At the PW91 level, B2 GaRu (Pm-3m) shows a computed bandgap energy of 0.00 eV.
According to SevenNet-0 (machine-learned potential), Ba3HfF10 (Pmmm) has a lowest ω_opt(Γ) (< 0 if imaginary) of -85.02 cm^-1.
At the MACE-MPA-0+D3(BJ) (machine-learned potential) level, K2NaAlF6 (dipotassium sodium hexafluoroaluminate) (Fm-3m, No. 225) (+1.5% biaxial strain parallel to (111), zero out-of-plane strain) shows an energy difference ΔE with respect to the unstrained lattice of 1.955 meV per atom and an average in-plane stress (σ_xx + σ_yy)/2 (tensile > 0) of 1.484 GPa.
At the PBEsol+D3(BJ) level, a sheet of SnSe2 (tin(IV) selenide) (ε_biax = +1% in plane) shows an electron affinity χ of 5.42 eV.
In the lab, V (Im-3m) shows a bulk modulus of 162 GPa. According to r2SCAN meta-GGA, body-centered cubic vanadium has a B_0 of 200 GPa.
At the DFT (PBEsol) level, Ba2NbO6Zr (P4/mmm, No. 123) shows a formation energy of -3.17 eV per atom.
Measurements on Al8Fe4Lu (CeMn4Al8 type, I4/mmm) at ambient pressure find a = 8.687, c = 4.982 Å. According to DFT (PBEsol), Al8Fe4Lu (I4/mmm, No. 139) (external pressure of 4 GPa) has a lattice parameter a of 8.488 angstrom, a unit cell dimension c of 4.913 angstrom, a mass density of 5.763 g/cm3, an average nearest-neighbor distance ⟨d_NN⟩ of 2.525 angstrom and a mean distance between the iron site and the 10 closest atoms of 2.504 angstrom.
According to TPSS, Cl7Tl4 (R-3m, No. 166) (external pressure of 4 GPa) has an electron effective mass of 0.36 m_e.
According to DFT (PBE), FeNb4Si (P4/mcc, No. 124) has a lattice parameter a of 6.165 angstrom, a unit cell dimension c of 5.094 angstrom, a mass density of 7.816 g/cm3 and an average nearest-neighbor distance ⟨d_NN⟩ of 2.573 angstrom.
Experimentally, MgI2 (P-3m1) has a volume of 34.18 Å³/atom (150 K, diffraction). According to PBE+D3(BJ), CdI2-type MgI2 (P-3m1) has a V/N of 33.5 Å³/atom.
At the WC level, HfN6Ru5 (P-6m2, No. 187) shows a computed bandgap energy of 0.00 eV.
Experiment gives unstrained GaAs (zincblende, F-43m) a static permittivity of 12.9 (300 K). At the DFT (PBEsol) level, GaAs (F-43m) (on the lattice of GaP) shows a static dielectric constant ε_0 of 13.3.
According to PW91, Al4CoCu (P4/mmm, No. 123) has a DOS near E_F (about ±0.2 eV) of 0.488 states/eV per atom.
According to DFT (PBEsol), SnGe2SiO8 (P3) (at 10 GPa) has a V/N of 15.5 Å³/atom.
At the DFT (PBEsol) level, HgZnS2 (P3m1) (+1% biaxial strain in the (10-10) plane, other dimensions held) (remark: without LO-TO splitting) shows a highest phonon wavenumber at q = 0 (without LO–TO splitting) of 314 cm^-1.
Experimentally, unstrained LiOH (P4/nmm) has a volume of 9.08 Å³/atom (diffraction). At the PET-MAD-S 1.6+D3(BJ) (machine-learned potential) level, LiOH (lithium hydroxide) (P4/nmm, No. 129) ([110] axis strained uniaxially by -0.8%) shows a V/N of 8.2 Å³/atom.
According to DFT (PBEsol), Hf3P2S3 (P-62m) has a lattice parameter a of 7.023 angstrom, a unit cell dimension c of 3.499 angstrom, a mass density of 7.706 g/cm3 and an average nearest-neighbor distance ⟨d_NN⟩ of 2.537 angstrom.
According to DFT (PBEsol), FeNbO6Pb2 (P4/mmm, No. 123) ((001) biaxial strain, ε = +0.8%) (remark: doubtful) has a V/N of 12.5 Å³/atom.
At the PET-OMat-S (machine-learned potential) level, ordered In0.2Al0.8P (R3m, No. 160) ([0001] axis strained uniaxially by +0.5%) shows a V/N of 22.0 Å³/atom.
According to rev-vdW-DF2, NbO6Pb2Sn (P4/mmm, No. 123) (external pressure of 12 GPa) has a V/N of 13.2 Å³/atom.
According to HSE06@PBE, HfN4Si2 (Cc, No. 9) (external pressure of 6 GPa) has a computed direct band gap of 3.381 eV.
At the DFT (PBE) level, vanadium dioxide(R) ([001], [110] shear strain component = +0.75%) shows a DOS near E_F (about ±0.2 eV) of 0.512 states/eV per atom, a DOS spin polarization near E_F of 96.57 %, a largest atomic spin magnetic moment of 1.051 Bohr magnetons, an energy difference ΔE with respect to the unstrained lattice of 0.221 meV per atom and a stress in shear of 0.950 GPa.
According to DFT (PBE), cubic ClCsO4 (+3.6% biaxial strain parallel to (111), zero out-of-plane strain) (remark: without LO-TO splitting) has a highest phonon wavenumber at q = 0 (without LO–TO splitting) of 1015 cm^-1.
At the PBE+D3(BJ) level, Hf2SSe5Zr (P3m1, No. 156) ((0001) biaxial strain, ε = -0.8%) shows an energy difference ΔE with respect to the unstrained lattice of 1.385 meV per atom and an average in-plane stress (σ_xx + σ_yy)/2 (tensile > 0) of -1.176 GPa.